Simulation summary

Within PBEsol on HSE06 bands + spin-orbit coupling, GaAl2N3 (P-3m1, no. 164) (pressure: 4 GPa) is found to have an orientation-averaged electron mobility at 300 K of 543.5 cm² V⁻¹ s⁻¹, a 300 K electron mobility parallel to the basal plane of 527.8 cm² V⁻¹ s⁻¹, an electron mobility along the c axis at 300 K of 575.0 cm² V⁻¹ s⁻¹, an orientation-averaged mobility of holes at 300 K of 34.04 cm² V⁻¹ s⁻¹, a basal-plane hole mobility at 300 K of 35.25 cm² V⁻¹ s⁻¹ and a μh along c at 300 K of 31.61 cm² V⁻¹ s⁻¹. Cd5STe3Se (P1, no. 1) was studied in BEEF-vdW, where its volume per atom equals 33.5 Å³ per atom. In3GaP2Sb2 (Cm, no. 8) (pressure: 3 GPa) was studied in PBEsol (remark: without LO-TO splitting), where its maximum zone-center phonon frequency (no LO-TO splitting) equals 337 1/cm. Al5P2Sb3 (C2) was studied in r2SCAN, where its volume per atom equals 25.5 Å³ per atom. Within evGW0@r2SCAN, Pb3STeSe (Cmcm, no. 63) is found to have a calculated band gap of 0.62 eV. MoRh2Zn (Pmmm, no. 47) was studied in r2SCAN+SOC, where its calculated band gap equals 0.00 eV. MgZn7S6Se2 (P3m1, no. 156) was studied in r2SCAN, where its volume per atom equals 20.7 Å³ per atom. SrPtSn2Si (I4mm, no. 107) (in the unit cell of BaPtSn2Si) was studied in HSE06, where its N(E) within ~0.2 eV of EF equals 0.236 states/eV per atom. Within PET-OMAD-S (machine-learned potential), TaW2N3 (P31m, no. 157) is found to have an elastic stiffness coefficient c44 of 59.10 GPa, a Poisson's ratio (Hill) of 0.389, an isotropic aggregate VP of 5.152 km/s, a shear sound speed (polycrystalline) of 2.198 km/s and an elastic Debye temperature θD of 323.5 K. CaSnP2 (I-42d, no. 122) was studied in HSE06, where its volume per atom equals 27.1 Å³ per atom. Ti2ZrVGe2 (P-4m2, no. 115) (under biaxial strain of -0.5% in the (001) plane) was studied in HSE06, where its calculated band gap equals 0.00 eV. Ta2CdCl6 (C2/m) (on the lattice of V2CdCl6) was studied in rVV10 (remark: without LO-TO splitting), where its maximum zone-center phonon frequency (no LO-TO splitting) equals 303 1/cm. Within SG4, YSeO (Cmce) is found to have a volume per atom of 17.5 Å³ per atom. Experimentally, SiC (4H) has an electron mobility of 1000 cm²/(V s) (n-type, approximate). Experimentally, unstrained SiC (6H, P63mc) has a hole mobility of 40 cm²/(V s) (300 K, drift mobility). wurtzite SiC (shear strain of +2.4% between the [11-20] and [1-100] directions) was studied in PBEsol on HSE06 bands + spin-orbit coupling, where its orientation-averaged electron mobility at 300 K equals 1698 cm² V⁻¹ s⁻¹ and its orientation-averaged mobility of holes at 300 K equals 336.1 cm² V⁻¹ s⁻¹. When CuC4N2H4Cl2 (C2/m) at ambient pressure is measured, the volume is 11.66 Å³/atom (293 K, diffraction). Within HSE06+D3(BJ), CuC4N2H4Cl2 (C2/m, no. 12) (pressure: 3 GPa) is found to have a volume per atom of 10.3 Å³ per atom. LuMo5 (P4/mmm) was studied in r2SCAN, where its N(E) within ~0.2 eV of EF equals 0.728 states/eV per atom, its VRH shear modulus G equals 89.63 GPa, its polycrystalline Young's modulus (Hill) equals 231.7 GPa, its elastic stiffness coefficient c11 equals 356.0 GPa, its elastic stiffness coefficient c12 equals 121.5 GPa and its elastic stiffness coefficient c13 equals 112.5 GPa. Within LAK, Co2C (Pnnm, no. 58) ((001) plane strained biaxially by -2.25%, remaining dimensions unchanged) is found to have a calculated band gap of 0.00 eV. Within SG4, ordered Zr0.25Hf0.75N (I4/mmm, no. 139) (in the unit cell of ZrTi3N4) is found to have a N(E) within ~0.2 eV of EF of 0.259 states/eV per atom. AgGaSe2 (P-4m2, no. 115) (uniaxially strained by +2.4% along [110], zero transverse strain) was studied in MS0, where its strain energy Es equals 3.612 meV atom⁻¹ and its uniaxial stress (+ tensile, − compressive) equals 1.699 GPa. Hf2SSe2Te (P3m1, no. 156) was studied in rev-vdW-DF2, where its volume per atom equals 26.0 Å³ per atom. ordered MgSe0.5S0.5 (P3m1, no. 156) (3/3 superlattice) was studied in PET-OMAD-S (machine-learned potential), where its volume per atom equals 24.3 Å³ per atom. Within r2SCAN+D3(BJ), ZrTe2S (P2_1/m, no. 11) (in the unit cell of TiTe2S) is found to have a frequency of the lowest Γ-point optical mode (negative values denote imaginary frequencies) of 59.98 1/cm. Within PBEsol, MgCdHg2Se4 (I-42m, no. 121) is found to have a frequency of the lowest Γ-point optical mode (negative values denote imaginary frequencies) of 23.24 1/cm. Within TPSS, Ag2InSn3 (Fmm2, no. 42) is found to have a N(E) within ~0.4 eV of EF of 0.405 states/eV per atom. Within r2SCAN, MgZn3Si4As8 (P1, no. 1) is found to have a formation energy from the elements of -0.30 eV per atom. Within SOGGA, Ru2CoAl4 (R-3m, no. 166) (uniaxially strained by +2% along [11-20], zero transverse strain) is found to have a N(E) within ~0.2 eV of EF of 0.524 states/eV per atom, a strain energy Es of 4.608 meV atom⁻¹ and a uniaxial stress (+ tensile, − compressive) of 5.367 GPa. Tl2SeBr6 (I4/m, no. 87) was studied in HSE06, where its formation energy from the elements equals -0.55 eV per atom. Within r2SCAN, GaAl3P2As2 (Pmm2) is found to have an a-axis length of 3.941 angstrom, a unit-cell parameter b of 3.941 angstrom, a unit cell dimension c of 11.12 angstrom, a density ρ of 3.484 g/cm^3, a mean NN distance of 2.404 angstrom and a smallest first-neighbour distance of aluminum of 2.380 angstrom. CaAlBiO (P6_3mc, no. 186) was studied in PBEsol (remark: doubtful), where its ε(0) equals 18.7. Mg3PdAl3Ge2 (P-62m) was studied in WC (remark: doubtful: it includes the strain energy of another functional's geometry), where its formation energy from the elements equals -0.39 eV per atom. Within HSE06, CdIr2Sn2 (P-3m1, no. 164) (under biaxial strain of +1% in the (0001) plane) is found to have a calculated band gap of 0.00 eV. Ni4SnSiO8 (F-43m, no. 216) (pressure: 4 GPa) was studied in vdW-DF, where its maximum site-projected spin moment equals 1.566 μ_B.